Calculated properties

tetragonal Rb2NiCrCl6 [I4/mmm]; r²SCAN+U+rVV10; atomic volume 24 Å3/atom
monoclinic CrReMn2H2 [C2/m]; DFT (PBE); shear modulus G 159 GPa; Young's modulus 395 GPa
orthorhombic AlTiMoO6 [Cmmm]; DFT (r2SCAN); ΔEf -2.8 eV/atom
AgPbI3 [R-3]; r²SCAN+rVV10; ΔEf -0.5 eV/atom
rhombohedral Ta2Co3Si [R-3m]; DFT (r2SCAN); ΔEf -0.4 eV/atom
tetragonal BeB2S4 [P42/m]; hybrid DFT (HSE06); computed Eg 3.7 eV
triclinic (C2N4Cl2)(Cl2) [P-1]; r²SCAN+D4; density 1.93 g/cm3; decomposition energy ΔEd (compound minus competing phases) 411 meV per atom
cubic Li2MnSn [Fm-3m]; DFT (PBE); atomic volume 17 Å3/atom
orthorhombic CaHfO3 [Imma]; PBEsol, harmonic; lowest Γ-point optical phonon frequency (PBEsol, negative if imaginary) 41 cm^-1; highest Γ-point phonon frequency without LO-TO splitting (PBEsol) 800 cm^-1; lowest phonon frequency at cell-doubling q-points (PBEsol, negative if imaginary) -119 cm^-1; largest imaginary phonon frequency from PBEsol (shown as negative, 0 if none) -119 cm^-1; maximum phonon frequency (PBEsol) 805 cm^-1
LaPtH6 [R-3m]; DFT (r2SCAN); density 7.10 g/cm3; cohesive energy (E_coh) 3.37 eV/atom; total density of states (TDOS) at EF 0.19 per eV per atom
rhombohedral ScV4N5 [R-3m]; DFT (r2SCAN); density 5.92 g/cm3; decomposition energy ΔEd (compound minus competing phases) 94 meV per atom; cohesive energy (E_coh) 6.09 eV/atom; total density of states (TDOS) at EF 0.16 per eV per atom
MgZnTi2O6 [R3]; hybrid DFT (HSE06); atomic volume 10 Å3/atom
rhombohedral Pb2Mn3Ge2O12 [R-3]; r²SCAN+rVV10 (remark: the magnetic order is undecided); maximum magnetic moment on an individual atom 2.63 μ_B; magnetization 0.00 T; E(lowest non-FM order) − E(FM) 0.0 meV per magnetic atom
triclinic Ag2CuZrF8 [P-1]; DFT (r2SCAN); magnetic moment per atom 0.0 μB per atom
α-SnO [P4/nmm]; r²SCAN+rVV10; ΔEf -1.4 eV/atom; vs measured: formation enthalpy -280.71 kJ/mol (romarchite)
orthorhombic NbO2I [Pnma]; DD-r²SCANH with spin-orbit coupling; computed Eg 2.2 eV
tetragonal InP [P42/mnm]; r²SCAN+rVV10; density 4.51 g/cm3; cohesive energy (E_coh) 3.37 eV/atom; vs measured: InP (F-43m): density 4.79 g/cm³ (300 K), cohesive energy 3.48 eV per atom
tetragonal Cs3Au5Zn [P4/mmm], no spin; DFT (PBE); atomic volume 45 Å3/atom
cubic Cs2HgZrF6 [Fm-3m]; DFT (r2SCAN); density 4.58 g/cm3; cohesive energy (E_coh) 4.49 eV/atom
orthorhombic Rb3IrO4 [Pmn21]; DFT (PBE); density 4.79 g/cm3; decomposition energy ΔEd (compound minus competing phases) -62 meV per atom; cohesive energy (E_coh) 3.96 eV/atom
huntite-type ErAl3(BO3)4; DFT (PBE); atomic volume 9 Å3/atom; vs measured: volume 8.99 Å³/atom (296 K, diffraction)
hexagonal HoMgPdH [P-62m]; DFT (r2SCAN); density 7.61 g/cm3; total density of states (TDOS) at EF 0.422 per eV per atom
orthorhombic KCuZnF6 [Imma]; DFT (r2SCAN); atomic volume 14 Å3/atom
orthorhombic KNa2VO4 [Cmcm]; DFT (r2SCAN); density 2.63 g/cm3; decomposition energy ΔEd (compound minus competing phases) 9 meV per atom; cohesive energy (E_coh) 4.73 eV/atom
monoclinic Sr2CdUO6 [P21/c]; r²SCAN+U; ΔEf -3.0 eV/atom
tetragonal LaNi2Ge2 [I4/mmm]; DFT (PBEsol); atomic volume 17 Å3/atom
V2Mn4BeB2 [I4/mcm]; DFT (r2SCAN); atomic volume 10 Å3/atom
orthorhombic CsZnScSe3 [Cmcm]; DFT (r2SCAN); density 4.70 g/cm3; cohesive energy (E_coh) 3.85 eV/atom
tetragonal V3C [I-4]; DFT (r2SCAN); atomic volume 11 Å3/atom
Bi2CoMnO6 [C2/c]; DFT (r2SCAN); maximum magnetic moment on an individual atom 2.59 μ_B; magnetization 0.00 T; E(lowest non-FM order) − E(FM) -2 meV per magnetic atom
CrGeO3(OH) [Pm]; a switching path (energies and Berry phases in r²SCAN+U); ideal polarisation reversal field 18.8 MV/cm
tetragonal Sr2MgWO6; hybrid DFT (HSE06); computed Eg 4.6 eV; vs measured: optical gap 3.6 eV (onset of absorption, approximate)